Computed values

compound; space group; theory; calculated band gap [eV]; measured
NiPdAl3; P-3m1; DFT-r2SCAN; 0.00; -
CuAgO2; Pmmm; DFT-PBE; 0.00; -
FeNbO4; Pnc2; DFT-HSE06; 3.63; FeNbO4 (alloy, Pbcn): band gap = 2.08 eV (photoelectrochemical spectral response)
FeSbSe3; R3m; r2SCAN+rVV10; 0.17; -
Be2NiB2; Pmmn; DFT-PBE; 0.00; -
Bi2O3; P4/nmm; optB86b-vdW; 0.97; Bi2O3 (phase not stated): band gap = 2.8 eV (n-type)
spinel CdY2Se4; -; GW (G₀W₀@r2SCAN); 2.02; -
AgKF4; I4/mcm; DD-r2SCANH with spin-orbit coupling; 6.81; -
Pt5GeSi; P4/mmm; DFT-r2SCAN; 0.00; -
Co2HTeO6; P21; DFT-r2SCAN; 0.45; -
SnCd2S4; Imma; DFT-HSE06; 1.15; -
CuIn3SnP4; R3m; DFT-HSE06; 0.51; -
Tc2MoBa3O9; P4/mmm; r2SCAN+U; 0.73; -
NiFeO5As; Pnma; r2SCAN+U; 2.39; -
Ac3YTe6; P2_1/m; DFT-HSE06; 0.88; -
RuLu2Te2; I-42d; DFT-r2SCAN; 0.00; -
LiBF4; P3121; GW (G₀W₀@r2SCAN); 14.38; -
Ga2Au2Na; C2/m; DFT-r2SCAN; 0.00; -
HfAs2O6F2; P-3; evGW0; 8.35; -
NaP; P2_1/c; DFT-HSE06; 1.57; -
SiAsO3F; Pnma; an optimally tuned hybrid with spin-orbit coupling; 7.69; -
MnVSi4; Cmmm; DFT-HSE06; 0.00; -
HfLiRbO3; Cmcm; r2SCANh; 5.54; -
AlCoLiH5; P4/nmm; DFT-HSE06; 0.66; -
Lu6Sr2O11; C2/m; DFT-r2SCAN; 4.05; -
CsTlHfO3; Cmcm; DFT-HSE06; 4.04; -
Ta2SrRb2O7; I4/mmm; DFT-HSE06; 3.61; -
TaLiS3; Cmcm; DFT-HSE06; 0.60; -
Mg2Ni6BH; P63mc; DFT-r2SCAN; 0.00; -
SnPbO3; Pnma; DFT-HSE06; 3.11; SnPbO3 (Fd-3m): band gap = 2.8 eV (powder, UV-vis diffuse reflectance)
PtMgF6; R-3; DFT-HSE06; 4.73; -
V5O6; P-1; r2SCAN+U; 0.44; -